First-principles data

We ran r²SCAN on a Mn substitutional on vanadium in VN (I4_1md, #109) (site fraction 1/18) and found that its a-axis lattice constant is 2.671 angstrom, its lattice parameter c is 9.511 angstrom, its average nearest-neighbor distance at the 6-coordinate dopant site is 2.088 angstrom and its change in cell volume per atom is 0.047 %.
We ran GGA-PBEsol on HfTe2Cl2 (C2/m) and found that its minimum atomic pair distance r_min is 2.507 angstrom.
When BiNiF6 (R-3, #148) is calculated with PBEsol+DMFT, the largest long-lived d-shell local moment in the paramagnetic state is 1.603 μB and the max. instantaneous d moment is 1.787 μB.
We ran r²SCAN on Cd3Pb2Sn3S8 (Pmm2) and found that its V/N is 23.6 Å³ per atom.
When the Pd4AgSn (1 0 0) surface (C2/m, #12) (16.8 Å thick layer) is calculated with HSE, the E_vac − E_F is 4.47 eV.
We ran r²SCAN on the Pt (1 1 0) surface (I4/mmm, #139) (7.1 Å thick layer) and found that its E_vac − E_F is 5.75 eV. Experimentally, Pt (Fm-3m) has a work function of 5.4 eV ((110) face).
We ran HSE on the neutral C vacancy (next to 2 Ta, 2 Ti and 2 W) in Ta2WTiC4 (Cmmm, #65) (supercell size: 32 atoms, reference: pure elements) (remark: doubtful: it includes the strain energy of another functional's geometry) and found that its formation energy is -0.15 eV.
We ran r²SCAN+D3(BJ) on a P substitutional on Se (site 4 of 4) in HfZr2TaSe8 (C2/m, #12) (site fraction 1/16) and found that its a-axis lattice constant is 25.29 angstrom, its unit-cell parameter b is 3.683 angstrom, its lattice parameter c is 6.399 angstrom, its average nearest-neighbor distance at the 3-coordinate dopant site is 2.543 angstrom and its change in cell volume per atom is -1.587 %.
When the (010) surface of CsKC2 (Pnma) (11.7 Å film) is calculated with HSE, the calculated lowest direct bandgap is 3.380 eV.
When TaSnSSe3 (Pm) is calculated with rVV10 (remark: without LO-TO splitting), the highest Γ-point phonon frequency is 296 cm^-1.
We ran GGA-PBEsol on Sn substituting for Nb in Sr2AlNbO6 (Fm-3m) (1 in 4) and found that its substitutional energy is 6.10 eV.
We ran r²SCAN on YWB4 (Pbam, #55) and found that its formation energy per atom is -0.64 eV per atom.